Simulation summary

## ScPaTe4 (P2/m, monoclinic)
HSE results
computed energy band gap: 1.5 eV

## Sr3La4O9 (R3, rhombohedral)
HSE results
computed energy band gap: 4.6 eV

## Na3MnV2Se6 (C2/m)
HSE results
computed energy band gap: 0.5 eV

## Ca2BiIrO6 (R-3, rhombohedral)
HSE results
computed energy band gap: 1.2 eV

## Pb(NH3)2F2 (C2/m, monoclinic)
HSE results
computed energy band gap: 4.3 eV

## Rb2TeSe2 (Cmc21)
GW (G0W0 from r²SCAN) results
computed energy band gap: 1.9 eV

## RbCeMnTe3 (Cmcm, orthorhombic)
r²SCAN+rVV10 results
computed energy band gap: 1.0 eV

## Zr6TiAs2 (P-62m)
r²SCAN results
computed energy band gap: 0.0 eV

## C14H12CdN6O2S2 (P21/c)
HSE results
computed energy band gap: 3.4 eV

## ordered CdTe0.25Se0.75 (Pmm2, orthorhombic)
HSE results
computed energy band gap: 1.3 eV

## orthorhombic FeGaO3
HSE results
computed energy band gap: 3.6 eV
lab value: band gap 2.7 eV (approximate value, photocatalyst powder)

## Hf5Ge4 (Pnma, orthorhombic)
r²SCAN results
computed energy band gap: 0.0 eV

## Zn2NBr (Pnma, orthorhombic)
r²SCAN results
computed energy band gap: 2.5 eV
lab value: Zn2NBr (Pna21): band gap 3.28 eV

## FePtCl6·6H2O (P-1, triclinic)
HSE results
computed energy band gap: 1.6 eV

## Ba3OSeS (P21/m)
HSE results
computed energy band gap: 2.6 eV

## C8H8O3 (Cc, monoclinic)
HSE results
computed energy band gap: 4.2 eV